Simulation summary

r²SCAN run on CLa₃Si₃Th₂ (303̄1) surface (P6₃/mcm) (remark: perhaps lowered by a distortion) finished: surface energy = 1.01 J m-2
r2SCAN+rVV10 run on Br₃CsHg (Pm3̄m) finished: formation energy from the elements = -1.17 eV atom⁻¹
r2SCAN+rVV10 run on Sc2PdCu (Fm-3m) finished: volume per atom = 17.3 Å³/atom
r²SCAN run on Lu2Mo3O12 (P-421m) finished: K0 = 71 GPa
r²SCAN run on Mg₄N₄Th (I4/m) finished: volume per atom = 13.0 Å³/atom
r²SCAN run on AlC₂₉NSi₂₉ (P31m) finished: density ρ = 3.22 g/cm³, energy relative to competing phases = 29 meV/atom, cohesive energy = 6.39 eV atom⁻¹
r²SCAN run on BaGe₃Pd (I4mm) finished: computed VBM–CBM gap = 0.00 eV
r2SCAN+rVV10 run on trirutile Al₂O₆Te finished: density ρ = 5.36 g/cm³, energy relative to competing phases = -130 meV/atom, cohesive energy = 5.46 eV atom⁻¹
HSEsol run on KLiS (P4/nmm) finished: computed smallest valence-to-conduction band separation at the same k-point = 4.23 eV, density ρ = 2.07 g/cm³, energy relative to competing phases = -41 meV/atom
r²SCAN run on Ti2CBi (R-3m) finished: formation energy from the elements = -0.59 eV atom⁻¹
r²SCAN run on C₃Ta₂W₂ (I4/mmm) finished: shear modulus of elasticity = 206 GPa, modulus of elasticity in tension = 511 GPa
r2SCAN+rVV10 run on BiO₆ScSn (Pnc2) finished: K0 = 170 GPa
r²SCAN run on Hf₄N₂Si (130) surface (Cmcm) finished: workfunction = 3.62 eV
r2SCAN+rVV10 run on Rb2Au (P-3m1) finished: density ρ = 3.64 g/cm³, energy relative to competing phases = 79 meV/atom, cohesive energy = 1.93 eV atom⁻¹
r²SCAN run on GaGeY₂ (Cmcm) finished: density ρ = 5.28 g/cm³, cohesive energy = 4.53 eV atom⁻¹, density of states at the Fermi level = 0.588 per eV per atom
r²SCAN run on GaTi21O11 (R3m) finished: ⟨γ⟩_Wulff = 1.25 J m-2, Wulff area fraction of the main facet family = 59 %, equilibrium morphology flatness = 2.8, equilibrium crystal shape (ECS) elongation = 1, sphericity of the Wulff shape = 0.72, ΔEf (5 nm particle) = -1.797 eV atom⁻¹
HSE06 run on Ba₃FO₈ScZr₂ (P4mm) finished: computed smallest valence-to-conduction band separation at the same k-point = 4.55 eV, density ρ = 5.92 g/cm³, energy relative to competing phases = 28 meV/atom
r²SCAN run on O₂₆Sr₂₃ (P4/mmm) finished: formation energy from the elements = -2.77 eV atom⁻¹
r²SCAN run on BaHf₆N₉ (P2/m) finished: formation energy from the elements = -1.65 eV atom⁻¹
r²SCAN run on Co₂Si₂Y (I4/mmm) finished: shear modulus of elasticity = 109 GPa
r2SCAN+rVV10 run on Sc5Se6S2 (Immm) finished: density ρ = 4.18 g/cm³, energy relative to competing phases = 76 meV/atom, cohesive energy = 5.23 eV atom⁻¹
r²SCAN run on Ir₂MnW (Pmma) finished: √⟨v_F²⟩ = 3.18 10⁵ m/s, ħω_p,a = 3.70 eV, plasma energy along the b direction = 4.35 eV, c-axis plasma energy ħω_p = 2.32 eV
r²SCAN run on AsGe₃NiPd₃ (Pm) finished: K0 = 134 GPa
r2SCAN+rVV10 run on LiN₃O₄·2H₂O (C2/c) finished: magnetic moment per atom = 0.00 Bohr magnetons per atom
r2SCAN+rVV10 run on CsRbCd2BrCl5 (Pmc21) finished: volume per atom = 28.7 Å³/atom
evGW0 from r2SCAN run on ZrCuSiAs-type AsLaOZn finished: Eg^dir (evGW₀) = 1.77 eV [lab value: band gap = 1.5 eV (tetragonal ZrCuSiAs-type, quoted from earlier work)]
r2SCAN+U run on FeO₄₀Ti₁₆V₇ (P1̄) finished: volume per atom = 10.7 Å³/atom
r2SCAN+rVV10 run on AlBNP (R3m) finished: K0 = 178 GPa
r²SCAN run on Zr11C8 (P2/m) (remark: the magnetic order is undecided) finished: magnetic moment per atom = 0.06 Bohr magnetons per atom
the RPA on the volume (on r2SCAN's orbitals) run on α-ThSi2-type Ge₂La (I4₁/amd) finished: V0 (RPA) = 23.39 Å³/atom
r²SCAN run on Nb₃Zn (P4/nmm) finished: density ρ = 8.29 g/cm³, energy relative to competing phases = 126 meV/atom, cohesive energy = 5.16 eV atom⁻¹, density of states at the Fermi level = 0.73 per eV per atom
r²SCAN run on NdTaO4 (I222) finished: volume per atom = 14.2 Å³/atom [lab value: NdTaO4 (C2/c): volume = 13.12 Å³/atom (diffraction)]